DFT results

formula	symmetry	system	theory	remark	result	experiment
Hf4Si6Ta5Zr	#143	-	PBE	-	density of states within about 0.4 eV of the Fermi energy 0.669 states/eV per atom	-
violarite (FeNi2S4)	-	(111) plane strained biaxially by +1.5%	LDA	-	density of states within about 0.4 eV of the Fermi energy 0.557 states/eV per atom	-
Fe2KS6	#227	pressure: 8 GPa	PBEsol	not the ground state	density of states within about 0.4 eV of the Fermi energy 0.769 states/eV per atom; spin polarization ratio near the Fermi energy -26.25 %; highest spin magnetic moment among all atomic sites 1.311 μB	-
Co4Fe3Ni5	#10	+4.5% shear, axes [001] and [010]	PBEsol	-	density of states within about 0.4 eV of the Fermi energy 0.919 states/eV per atom; spin polarization ratio near the Fermi energy -42.06 %; highest spin magnetic moment among all atomic sites 2.651 μB; elastic strain energy 11.76 meV/atom; τ_shear 7.874 GPa	-
Cu3I2O4Sr2	#139	-	PW91	doubtful	density of states within about 0.4 eV of the Fermi energy 0.342 states/eV per atom; highest spin magnetic moment among all atomic sites 0.000 μB	-
AgCrF3	I4/mcm	-	PBEsol	-	density of states within about 0.4 eV of the Fermi energy 0.270 states/eV per atom; spin polarization ratio near the Fermi energy 77.27 %; highest spin magnetic moment among all atomic sites 2.993 μB	-
NaO2V	#12	-	PBE	-	density of states within about 0.4 eV of the Fermi energy 0.531 states/eV per atom; highest spin magnetic moment among all atomic sites 1.530 μB	ordered moment 0.98 μB (powder, for V)
P2Zr	#62	-1.5% [010] uniaxial strain, lateral dimensions fixed	PBEsol	doubtful: the average over energy may be far from the value at the Fermi level itself, and can even change the other way	density of states within about 0.4 eV of the Fermi energy 0.185 states/eV per atom	-
thiospinel CuTi2S4	Fd-3m	+2% biaxial strain in the (001) plane, other dimensions held	GFN1-xTB (tight binding)	-	density of states within about 0.4 eV of the Fermi energy 1.044 states/eV per atom; elastic strain energy 7.809 meV/atom; average in-plane stress (σxx + σyy)/2 (tensile > 0) 3.168 GPa	-
Hf2Zr4CS5	P3m1	-	LDA	-	density of states within about 0.4 eV of the Fermi energy 0.529 states/eV per atom	-
C11Ge	#187	-	rev-vdW-DF2	-	density of states within about 0.4 eV of the Fermi energy 0.040 states/eV per atom	-
Hf2NbO8Ti	#1	-	r2SCAN	doubtful	density of states within about 0.4 eV of the Fermi energy 0.188 states/eV per atom; spin polarization ratio near the Fermi energy 83.55 %	-
Ni4PdPt3Si8	#6	pressure: 10 GPa	PBEsol	-	density of states within about 0.4 eV of the Fermi energy 0.266 states/eV per atom	-
MnZn13	C2/m	-	LDA (VWN)	-	density of states within about 0.4 eV of the Fermi energy 0.315 states/eV per atom; spin polarization ratio near the Fermi energy -9.44 %; highest spin magnetic moment among all atomic sites 1.149 μB	-
FePd6Pt	#63	-	r2SCAN	-	density of states within about 0.4 eV of the Fermi energy 0.921 states/eV per atom; spin polarization ratio near the Fermi energy -39.36 %; highest spin magnetic moment among all atomic sites 3.574 μB	-
O7Ru2Y2	#227	-	revPBE	-	density of states within about 0.4 eV of the Fermi energy 0.647 states/eV per atom; spin polarization ratio near the Fermi energy -17.38 %; highest spin magnetic moment among all atomic sites 0.308 μB	ordered moment 1.36 μB (cubic pyrochlore, for Ru, neutron powder diffraction)